Formula, Space group, Case, expt., Method, Remark, Volume [Å³/atom]
Sc1 Sn1, Cmcm, -, -, LDA, -, 22
Nb2 S8 Ta1 Zr1, P3m1, -, -, optPBE-vdW, -, 21
Al1 B1 In1 Sb3, Pmn2_1, -, -, LDA, -, 26
Hg3 S5 Se3 Zn5, P3m1, (0001)-plane biaxial strain: -1.2%, -, Stillinger-Weber (force field), -, 22
Al1 C2 Nb3, P6_3/mmc, -, -, AM05, -, 13
Hf3 N4 Ta1, P4/mmm, -, -, rev-vdW-DF2, -, 11
ordered Ga0.25Al0.75N, C2/m, external pressure of 12 GPa, -, r2SCAN, -, 8
Ag3 Li1 Ru2 Sc6, I4mm, -, -, PBEsol, -, 18
SrGaN, P4/nmm, -2% uniaxial strain along [100], -, rev-vdW-DF2, -, 18
I3 Mo1, C2/m, -, -, r2SCAN+rVV10, -, 36
CuAl2-type AgIn2, -, -, volume = 22.17 Å³/atom (diffraction), HISS, -, 22
ordered CdS0.2Te0.8, Imm2, -, -, PBEsol, -, 32
Hf2TaNbSiGe, C2/c, -, -, PBEsol, doubtful: it relaxed to a cell whose proportions differ from the given one's by over 8%, 18
Li4CuNCl2, Immm, -, -, HSE12s, -, 15
C4 Hf1 Nb1 Si2, P3m1, -, -, HSE06, -, 13
Hf1 Se3 Te1 Zr1, P3m1, -, -, rev-vdW-DF2, -, 27
Cd2 Hg2 Se1 Te3, P3m1, -, -, r2SCAN, -, 34
Bi2 Te5, C2/m, -, -, GFN1-xTB (tight binding), -, 30
Ag2 Cu3, R-3m, -, -, EAM (force field), -, 15
Ir4 Sc1 Sr1, F-43m, -, -, PET-OMat-S (machine-learned potential), -, 18
Bi2 Cs2 O5, P1, -, -, PBEsol, -, 23
Au1 Co1 Rh2, I-4m2, -, -, r2SCAN, -, 14
TlHIBr, Ima2, -, -, r2SCAN, -, 31
Hf1 Rh6 Ta1, P4/mmm, -, -, PBEsol, -, 14